DFT results

We ran PET-OMAD-S+D3(BJ) (machine-learned potential) on In3PAs2 in #44 and found that its volume is 26.4 Å³/atom. When CaN6 in #70 (-2.4% isotropic strain within the (100) plane) is calculated with PBEsol, the volume is 12.6 Å³/atom. We ran r²SCAN on Zn5HgSe6 in #1 and found that its volume is 21.5 Å³/atom. When YUO4 in #123 is calculated with rVV10+U, the volume is 13.2 Å³/atom. When Co2Fe5Pd3 in #10 is calculated with PBEsol, the volume is 12.4 Å³/atom. We ran PET-OMAD-S (machine-learned potential) on Ti4O5 in #87 (+3% axial strain in the [001] direction) and found that its volume is 10.0 Å³/atom. We ran HSE06 on Mg7S5Se2 in R-3m (-0.8% biaxial strain in the (0001) plane) and found that its volume is 18.0 Å³/atom. We ran PET-OMAD-S+D3(BJ) (machine-learned potential) on Al2GaSe3 in #12 and found that its volume is 23.1 Å³/atom. We ran PET-OMat-S (machine-learned potential) on Zr4NbGa3 in I4/mmm and found that its volume is 19.4 Å³/atom. When CdO in Fm-3m (+1% biaxial strain in the (001) plane) is calculated with rev-vdW-DF2, the volume is 13.5 Å³/atom. In the lab, unstrained CdO (Fm-3m) shows a volume of 12.95 Å³/atom (diffraction). When Li2TlAsS4 in #121 (+1% isotropic strain within the (100) plane) is calculated with PET-OMat-S (machine-learned potential), the volume is 23.6 Å³/atom. We ran MEAM (force field) on Mn2Ni3 in #166 and found that its volume is 11.5 Å³/atom. We ran PBEsol on CuHgTlTe3 in #8 and found that its volume is 31.8 Å³/atom. We ran LDA on β-oxygen and found that its volume is 15.1 Å³/atom. When Pb5HgSe3Te3 in P3m1 is calculated with MACE-MPA-0 (machine-learned potential), the volume is 31.6 Å³/atom. When L12 LuGa3 is calculated with MACE-MPA-0 (machine-learned potential), the volume is 18.6 Å³/atom. When it is measured, the volume is 18.11 Å³/atom (diffraction). We ran SevenNet-l3i5 (machine-learned potential) on Ta6MoW4Ir in #44 and found that its volume is 16.9 Å³/atom. We ran PBEsol on Rb2Li2HfTe4 in C2/m and found that its volume is 30.4 Å³/atom. We ran r²SCAN on NpCuSbO in #129 and found that its volume is 18.2 Å³/atom. We ran MACE-MPA-0 (machine-learned potential) on Ge2N2O in #44 (+2% isotropic strain within the (100) plane) and found that its volume is 14.6 Å³/atom. Experiment gives unstrained Ge2N2O (Cmc21) a volume of 13.68 Å³/atom (diffraction). We ran PBEsol on Zr2TiCN2 in P3m1 and found that its volume is 11.3 Å³/atom. We ran SevenNet-l3i5 (machine-learned potential) on AgAu2Sb in Pmmm (remark: doubtful: it relaxed to a cell whose proportions differ from the given one's by over 8%) and found that its volume is 23.0 Å³/atom. We ran PBEsol on Nb3Pt4 in #139 and found that its volume is 16.2 Å³/atom. We ran LDA on argyrodite Li6PO5Cl and found that its volume is 10.1 Å³/atom.